Simulation summary

Bi3AlO6 [R3] was studied in PET-OMAD-S+D3(BJ) (machine-learned potential), where its mean atomic volume equals 14 Å3/atom.
SrHfNi2Sb2 [R3m] was studied in GGA-PBEsol (remark: doubtful: it includes the strain energy of another functional's geometry), where its formation energy per atom equals -0.6 eV per atom.
A sheet of In2GaSe2S (-1.5% uniaxial strain along a shortest lattice vector) was studied in GGA-PBEsol, where its strain energy Es equals 1.418 meV/atom and its uniaxial membrane stress (negative in compression) equals -0.904 N/m.
orthorhombic aluminum tantalate [Cmmm] (at a pressure of 9 GPa) was studied in GGA-PBEsol, where its maximum distance from O to its first-shell neighbors equals 1.972 Å and its volumetric strain equals -3.609 %.
Within MACE-MPA-0 (machine-learned potential), zeta′-Au5Sn (+0.8% (10-10) biaxial strain) is found to have a strain energy Es of 0.390 meV/atom and a direction-averaged in-plane stress σip (positive for tension) of 0.451 GPa.
Within vdW-DF-C09, cubic PbZrO3 [Pm-3m] is found to have a mean atomic volume of 14 Å3/atom. As measured, PbZrO3 (Pbam) has a volume of 14.27 Å³/atom (100 K, diffraction).
orthorhombic PtFeBO4 [Pnma] was studied in PBE+U, where its maximum site-projected spin moment equals 4.270 μ_B.
In3GaN3Sb [Pm] was studied in GGA-PBEsol, where its DOS near EF (about ±0.2 eV) equals 0.202 states/eV per atom.
rhombohedral ordered Mg0.4Zn0.6O [R3m] was studied in MACE-MPA-0 (machine-learned potential), where its mean atomic volume equals 12 Å3/atom.
Within PET-MAD-S 1.6 (machine-learned potential), In2NAs [R3m] (-1.5% biaxial strain in the (11-20) plane) is found to have a strain energy Es of 4.416 meV/atom and a direction-averaged in-plane stress σip (positive for tension) of -2.297 GPa.
orthorhombic PtPdGeSi [Pmc2_1] was studied in GGA-PBEsol, where its DOS near EF (about ±0.2 eV) equals 0.282 states/eV per atom.
Within GGA-PBE, tetragonal ordered Na0.5Li0.5H [P4/mmm] ((001) in-plane biaxial strain of +2%, no out-of-plane cell relaxation) is found to have a calculated smallest direct gap of 3.909 eV.
β-NaFeO2-type zinc germanium nitride ((001) in-plane biaxial strain of +3%, no out-of-plane cell relaxation) was studied in LDA, where its calculated smallest direct gap equals 1.664 eV. In experiments on unstrained ZnGeN2 (Pna21), the band gap is 3.3 eV (approximate value).
orthorhombic ordered Ta1.5Nb1.5Sb [Pmm2] was studied in PET-OMat-S (machine-learned potential), where its formation energy per atom equals -0.2 eV per atom.
monoclinic PbSiCl6 [C2] (uniaxially strained by -1.2% along [100]) was studied in HSE06@PBE, where its calculated smallest direct gap equals 4.749 eV.
Within LDA, an isolated sheet of GaScS3 is found to have an IP of 6.8 eV.
Within LDA, tetragonal Sr2ZnMoO6 (remark: doubtful: it includes the strain energy of another functional's geometry) is found to have a formation energy per atom of -2.7 eV per atom.
hexagonal CrSn2 [P6_422] was studied in PW91 (remark: not the ground state), where its magnetic moment equals 1.0 μ_B/atom.
Ga6P3AsSb2 [Pm] was studied in SevenNet-0 (machine-learned potential) (remark: without LO-TO splitting), where its highest-frequency Γ mode without LO–TO splitting equals 329 cm⁻¹.
Within GGA-PBE, B2 TaRu [Pm-3m] is found to have a lattice parameter along the a axis of 3.172 Å, a density ρ of 14.68 g/cc and a nearest-neighbor distance averaged over all atoms of 2.747 Å. Measurements on it find a = 3.187 Å (diffraction). Measurements on TaRu (L1_0, P4/mmm) find a density of 14.83 g/cm³.
tetragonal SnCdS2 [P4/mmm] was studied in r²SCAN, where its DOS near EF (about ±0.2 eV) equals 0.148 states/eV per atom.
Within PBE+D3, trigonal tellurium (uniaxially strained by -2% along [11-20]) is found to have a mean atomic volume of 34 Å3/atom. Experimentally, unstrained Te (P3121) has a volume of 33.99 Å³/atom (diffraction).
Al4N3F3 [C2] was studied in PET-OMAD-S+D3(BJ) (machine-learned potential), where its mean atomic volume equals 10 Å3/atom.
Within GGA-PBE, rhombohedral aluminum sulfide [R-3c] is found to have an average electron effective mass of 0.46 mₑ.